First-principles data

compound  space group  system  theory  remark  result  lab value
Ge23RuN32  P-43m  -  r2SCANh  -  volume 9.9 Å³/atom  -
Nb3SeS4  P-6m2  -  r2SCAN+rVV10  the magnetic order is undecided  net magnetic moment 0.00 μB/atom  -
OsC3O3ClF  P31  -  PBE0  -  calculated least direct gap 5.39 eV; density 2.65 g/cm³  -
orthorhombic InS  -  -  HSE06  -  calculated least direct gap 2.42 eV; calculated band gap with spin-orbit coupling 1.81 eV  smallest direct gap 2.58 eV (orthorhombic, single crystal, 10 K, optical absorption), band gap 2.07 eV (β, orthorhombic, indirect)
ordered Ge0.75Si0.25Te  Pmn21  -  HSE06  -  calculated band gap 0.50 eV  -
Ca5V4O15  P321  -  r2SCAN  -  volume 11.0 Å³/atom  -
Sc2PbC MAX phase  -  (10-11)-oriented surface  r2SCAN  -  surface energy 1.43 J/m2  -
Zr10Te11  R3m  -  r2SCAN  -  volume 25.3 Å³/atom  -
Y6Ni23  R3m  (10-11)-oriented surface  r2SCAN  -  surface energy 1.90 J/m2  -
Tm2Be2O5  P-1  -  HSE06  4f levels left out  calculated band gap 5.69 eV  -
ErCuO2  P63/mmc  -  HSE06  -  density 7.32 g/cm³; energy above competing phases -10 meV/atom  -
La5Nb2O12  C2/m  -  r2SCAN  -  density 5.99 g/cm³; energy above competing phases 13 meV/atom; cohesive energy 7.03 eV/atom  -
Sn9O14  P2/c  -  r2SCAN+rVV10  -  volume 14.1 Å³/atom  -
La2O3  R-3m  -  HSE06  -  calculated band gap 5.17 eV  La2O3 (P-3m1): band gap 6.0 eV
Ge15P8Te3Se  Pm-3n  -  r2SCAN+rVV10  -  density 5.47 g/cm³; cohesive energy 3.70 eV/atom  -
Ca3Lu3Ir3PtGe2Si4  Cm  -  r2SCAN  -  formation energy -0.98 eV/atom  -
ScTiNi2Pt4  I4/mmm  -  r2SCAN  -  largest atomic moment 0.30 μB; magnetisation 0.05 T; size of the spin polarisation at Fermi level 71 %; lead of parallel spins over the best other order 8 meV per magnetic atom  -
K4IrAgSn9  Fmm2  -  r2SCAN+rVV10  -  volume 34.6 Å³/atom  -
PdSn3V16O48  P2  -  r2SCAN  -  calculated band gap 1.51 eV  -
Cu12Hg5InSn5BTe24  P1  -  HSEsol  -  net magnetic moment 0.00 μB/atom  -
LiCuAl2Se4  P2221  -  r2SCAN+rVV10  -  density 4.16 g/cm³; energy above competing phases 5 meV/atom; cohesive energy 3.99 eV/atom  -
NaNiV3O9  Ama2  -  PBEsol  the magnetic order is undecided  net magnetic moment 0.14 μB/atom  -
CoSiN2  I-42d  -  HSE06  -  calculated least direct gap 3.48 eV  -
Ba4Bi5As2  P2/m  (100)-oriented surface  r2SCAN+rVV10  -  surface energy 0.48 J/m2  -
B1 AlN  -  -  r2SCAN  -  bulk modulus 276 GPa  bulk modulus 221 GPa (rocksalt)
InAs3O6  P21  -  HSE06  -  formation energy -1.23 eV/atom  -
calcite-type AlBO3  -  (10-14)-oriented surface, slab: large  the study of adsorption in HSE06+D4 (starting from r2SCAN's structures)  -  adsorption energy of OH by HSE06+D4 2.06 eV  -
HfSi2O6  C2/c  -  r2SCAN  -  shear modulus 62 GPa; Young's modulus 155 GPa  -
MgCN2  R-3m  -  r2SCAN0  -  volume 10.7 Å³/atom  -
Cs5Ir14O28  P-6  -  r2SCAN  -  bulk modulus 47 GPa  -
CuZn2Al  Pmm2  -  r2SCAN  -  net magnetic moment 0.00 μB/atom  -
Lu15In4HfN20  R3m  -  r2SCAN  -  shear modulus 131 GPa; Young's modulus 320 GPa  -